With r²SCAN+rVV10, we obtain for Sb3S4I (P2_1/m) a volume of 27.3 Å3/atom.

With PBEsol+DMFT at 600 K, paramagnetic, we obtain for βII-MnLi2SiO4 (double counting: following, kelvin: 600) a calculated energy gap of the paramagnetic state from dynamical mean-field theory of 5.0 eV, a largest persistent on-site moment along one axis in the paramagnetic DMFT solution of 4.8 μ_B and a largest equal-time local moment along one axis in DMFT of 4.86 μ_B.

Calculations on cubic SrSi2 with r²SCAN yield a formation energy from the elements of -0.42 eV per atom. Measurements on SrSi2 (I41/amd) find a formation enthalpy of -120.9 kJ/mol (298 K, Knudsen effusion mass spectrometry and weight loss).

With r²SCAN, we obtain for FeBaF5 (P2_1) a formation energy from the elements of -3.34 eV per atom.

With r²SCAN with spin-orbit coupling, we obtain for BiSeI (P3m1) a r²SCAN conduction-band-edge Rashba constant of 3.58 eV Å, a fraction of the CBM spin texture along a single axis (r2SCAN) of 50 %, an overall proportion of CBM spin polarization along one axis from r2SCAN of 50 % and a valley splitting Δ_v of the valence band edge at the r²SCAN level of 0.000 meV.

With r²SCAN, we obtain for RuMoP (P-62m) a ρ of 9.32 g/cm³, an energy above the convex hull of competing phases of 43 meV per atom, a cohesive energy per atom of 5.62 eV per atom and a N(E_F) of 0.63 per eV per atom.

Calculations on Co2IO6 (P312) (compare: mixture) with RPBE yield a V_0 (RPBE) of 11.10 Å3/atom, a RPBE formation energy of -0.374 eV per atom and a largest magnetic moment on any atom in GGA-RPBE of 2.50 μ_B.

With r²SCAN+U, we obtain for TiCoAs2O6 (R3) a formation energy from the elements of -1.92 eV per atom.

With PBE, we obtain for PdBaO3 (P6_3/mmc) a volume of 15.3 Å3/atom.

With r²SCAN, we obtain for K2CaBeP2 (Ibam) a volume of 25.1 Å3/atom.

Calculations on VCr2O7 (P-1) with r²SCAN+U yield a ΔV/V_0 on Li insertion of -0.9 %, an average open-circuit voltage (OCV) for Li insertion of 3.21 V, a mean binding energy of lithium in the interstices of 3.21 eV per atom, an incorporated Li content x (atoms/f.u.) of 1 and a decomposition energy after filling with lithium (negative if stable) of 70 meV per atom.

Calculations on Al2LiRbSe4 (Ima2) with HSEsol yield a calculated min. direct gap of 4.05 eV, a ρ of 3.09 g/cm³ and an energy above the convex hull of competing phases of 34 meV per atom.

Calculations on Hf3N4 (Pnma) with r²SCAN yield a formation energy from the elements of -1.80 eV per atom.

Calculations on AcKTe2 (Fm-3m) with HSE06 yield a calculated band gap E_g of 1.44 eV.

Calculations on AuCsS3 (P2_1/c) with PBEsol yield a magnetization M of 0.00 μB/atom.

Calculations on Pb2TeI2 (R-3m) with rev-vdW-DF2 yield a magnetization M of 0.00 μB/atom.

Calculations on LuGaO3 (R3c) with r²SCAN yield a ρ of 8.71 g/cm³, an energy above the convex hull of competing phases of 87 meV per atom and a cohesive energy per atom of 6.06 eV per atom. Experimentally, LuGaO3 (phase not stated) has a density of 8.8 g/cm³.

With r²SCAN, we obtain for MnBiO3 (R3c) a magnetization M of 0.80 μB/atom. When MnBiO3 (monoclinic distorted perovskite, C2/c) is measured, the saturation moment per atom is 0.72 μB (ceramic, 5 K, magnetometry).

With r²SCAN, we obtain for NiHf5TmGe2 (Amm2) (remark: 4f moments left out) a largest site-resolved magnetic moment of 0.13 μ_B, a μ_0M of 0.08 T, a magnitude of the spin polarization at the Fermi level of 23 % and an energy of the lowest non-ferromagnetic order relative to the ferromagnetic state of 6 meV per magnetic atom.

With r²SCAN, we obtain for NbScS2 (P6_3/mmc) a formation energy from the elements of -1.51 eV per atom.

With r²SCAN, we obtain for PtScLiSi (F-43m) a magnetization M of 0.00 μB/atom.

With r²SCAN, we obtain for Y5Mo2O12 (C2/m) a largest site-resolved magnetic moment of 0.20 μ_B, a μ_0M of 0.05 T and an energy of the lowest non-ferromagnetic order relative to the ferromagnetic state of 0.0 meV per magnetic atom.

With HSE06, we obtain for AlBi2Se2BrCl4 (P-1) a calculated band gap E_g of 1.83 eV.

Calculations on PtCs2As2 (Cmcm) with r²SCAN yield a volume of 33.0 Å3/atom.